YNi2Si2 (space group P4/nmm) | HSE06 | calculated band gap: 0.0 eV
Rb₂K₂Ge₈Si (space group I4mm) | r²SCANh | calculated band gap: 1.8 eV
LuTc₂SiC (space group Cmcm) | r²SCAN | calculated band gap: 0.0 eV
Mg₃S₄ (space group P3̄m1) | DD-r²SCANH | calculated band gap: 3.4 eV
Hg₄InGa₇O₁₆ (space group C2/m) | HSE06 | calculated band gap: 2.1 eV
Ca2Sb2O7 (space group Imma) | r²SCAN | calculated band gap: 2.7 eV; vs experiment: optical gap 4.5 eV (from a Tauc plot, at an unstated temperature, by diffuse reflectance, on a powder)
B₂F₄ (space group P2₁/c) | DD-r²SCANH | calculated band gap: 10.7 eV
TeO₃ (space group P6₃22) | HSE06 | calculated band gap: 2.0 eV; vs experiment: TeO3 (R-3c): band gap 3.1 eV (reanalysis of a published diffuse reflectance spectrum)
Y₂Nb₃Si₄ (space group Pnma) | HSE06 | calculated band gap: 0.0 eV
Hf3N2 (space group R-3c) | r²SCAN+rVV10 | calculated band gap: 0.0 eV
PbGe₁₅O₃₂ (space group Cmmm) | HSE06 | calculated band gap: 3.3 eV
Ge₂SiAs₄ (space group I4̄) | HSE06 | calculated band gap: 0.4 eV